Crystal	Symmetry	Theory	Result	lab value
trigonal Cs2NaGaCl6	P-3m1, No. 164	HSE	calculated minimum vertical gap between the valence and conduction bands 4.81 eV; calculated band gap including spin-orbit coupling 4.81 eV	-
marcasite-type OsP2	Pnnm	HSE	calculated minimum vertical gap between the valence and conduction bands 1.81 eV; calculated band gap including spin-orbit coupling 1.35 eV; calculated direct band gap with SOC 1.62 eV	optical gap 1.2 eV (ceramic, 298 K, approximate, sintered sample, diffuse reflectance)
tetragonal BeAl2SiN4	I-42m, No. 121	HSE	calculated minimum vertical gap between the valence and conduction bands 4.69 eV; calculated band gap including spin-orbit coupling 4.68 eV	-
trigonal CdSb2O6	P-31m, No. 162	HSE	calculated minimum vertical gap between the valence and conduction bands 3.84 eV; calculated band gap including spin-orbit coupling 3.53 eV; calculated direct band gap with SOC 3.84 eV	optical gap 3.48 eV (at an unstated temperature, from a diffuse-reflectance Tauc plot, on a powder)
cubic Cs6VCl8	Fm-3m, No. 225	HSE	calculated minimum vertical gap between the valence and conduction bands 3.24 eV	-
monoclinic C9H4FeN2O4	P2_1/c, No. 14	HSE	calculated minimum vertical gap between the valence and conduction bands 3.20 eV	-
monoclinic K2Ag2BaCl6	C2/m, No. 12	HSE	calculated minimum vertical gap between the valence and conduction bands 4.56 eV; calculated band gap including spin-orbit coupling 4.42 eV	-
monoclinic Th(SO4)(TeO3)	P2_1/c, No. 14	HSE	calculated minimum vertical gap between the valence and conduction bands 5.89 eV; calculated band gap including spin-orbit coupling 5.76 eV; calculated direct band gap with SOC 5.82 eV	-